DFT results

## tetragonal ZrO2, F replacing O, site fraction 1/16
AM05 results
remark: doubtful: it includes the strain energy of another functional's geometry
substitution energy: 1.6 eV

## Li4Cu2AgAl (R-3m)
PBE results
density of states within about 0.2 eV of the Fermi level: 0.351 states/eV per atom

## CuPt-ordered InGaP2, (11-20) face, thickness t = 6.1 Å
PBEsol results
remark: doubtful: it includes the strain energy of another functional's geometry
surface energy: 0.8 J/m2

## SnGeSSe (Pm, monoclinic), sheet, 4 ML
optB86b-vdW results
remark: doubtful
ionization potential: 5.1 eV

## K2Pb2Si2O7 (P-3), N substituting for O (2-fold site), 1 in 14
PBE results
remark: doubtful
net spin moment of the cell: 1 μB
largest spin moment on one atom: 0.449 μB

## 1T-HfS2 (P-3m1, trigonal), sheet, 4 ML
LAK results
electron affinity: 5.1 eV

## Au2P3 (C2/m), As substituting for P (3-fold site), 16.7% As
r2SCAN results
calculated gap between filled and empty levels: 0.000 eV

## BaPtSb (P-6m2, hexagonal), In replacing Sb, site fraction 1/8
PBEsol results
density of states within about 0.4 eV of the Fermi level: 0.615 states/eV per atom

## cubic HgTe (F-43m, cubic)
PBEsol results
volume: 34 Å³/atom
lab value: volume 34.01 Å³/atom (diffraction)

## SnGeS3Se (P1, triclinic), Cl replacing S (site 1 of 3), site fraction 1/18
LDA results
remark: doubtful: it includes the strain energy of another functional's geometry
substitution energy: 0.2 eV

## Zn3SSe2 (P63mc, hexagonal), (10-10) face, thickness t = 3.4 Å
RPBE+U results
electron affinity: 3.2 eV

## Y2ScAl3N6 (C2/m, monoclinic)
PBE results
density: 4.840 g/cm³
mean distance to the nearest neighbour: 2.148 Å
lattice constant a: 5.474 Å
lattice constant b: 9.561 Å
lattice constant c: 5.386 Å
β of the conventional cell: 109.3 °